First-principles data

HSE06 predicts that AuPuI6 [P-1] has a theoretical least direct gap of 1.15 eV.

HSE06 predicts that CdF6HgNi [P-31c, trigonal] has a theoretical least direct gap of 3.51 eV and a theoretical band gap with spin-orbit coupling of 3.44 eV.

HSE06 gives AsMg2Na2P [P4mm, tetragonal] a theoretical least direct gap of 2.06 eV and a theoretical band gap with spin-orbit coupling of 2.01 eV.

In experiments on MnS2 (Pa-3), the band gap is 2.0 eV (approximate value quoted from Zhou et al.). HSE06 predicts that manganese disulphide [P21/c, monoclinic] has a theoretical least direct gap of 1.66 eV and a theoretical band gap with spin-orbit coupling of 1.66 eV.

HSE06 predicts that PtSe4U [P2/m, monoclinic] has a theoretical least direct gap of 0.81 eV.

HSE06 predicts that AgBr4MnNa [Imma, orthorhombic] has a theoretical least direct gap of 3.57 eV.

r2SCAN+U gives FeGaNiO4 [P4122, tetragonal] a theoretical least direct gap of 2.13 eV.

In the lab, Li3Bi (Fm-3m) shows a band gap of 0.7 eV (thermal gap). r2SCAN predicts that cubic trilithium bismuthide has a theoretical least direct gap of 1.57 eV and a theoretical band gap with spin-orbit coupling of 0.20 eV.

HSE06 predicts that At2Mn [P-3m1, trigonal] has a theoretical least direct gap of 3.17 eV and a theoretical band gap with spin-orbit coupling of 2.40 eV.

r2SCAN+rVV10 gives I6Na3Y [C2, monoclinic] a theoretical least direct gap of 3.68 eV and a theoretical band gap with spin-orbit coupling of 3.30 eV.

HSE06 gives La2SrTe4 [Cmcm, orthorhombic] a theoretical least direct gap of 1.60 eV, a theoretical band gap with spin-orbit coupling of 1.10 eV and a theoretical least direct gap with spin-orbit coupling of 1.48 eV.

HSE06 gives BrCr3I6Te [P3m1, trigonal] a theoretical least direct gap of 1.73 eV and a theoretical band gap with spin-orbit coupling of 1.10 eV.

HSE06 gives vanadium trifluoride oxide [Pc, monoclinic] a theoretical least direct gap of 4.80 eV and a theoretical band gap with spin-orbit coupling of 4.80 eV.

HSE06 predicts that K3La2PmTe6 [C2/m] (remark: 4f levels left out) has a theoretical least direct gap of 2.52 eV, a theoretical band gap with spin-orbit coupling of 1.83 eV and a theoretical least direct gap with spin-orbit coupling of 2.40 eV.

HSE06 gives Cl9Mg2PuRb3 [P-3m1, trigonal] a theoretical least direct gap of 1.41 eV.

HSE06 predicts that Br7Hg2Rb3 [Cmmm, orthorhombic] has a theoretical least direct gap of 1.68 eV, a theoretical band gap with spin-orbit coupling of 0.66 eV and a theoretical least direct gap with spin-orbit coupling of 1.60 eV.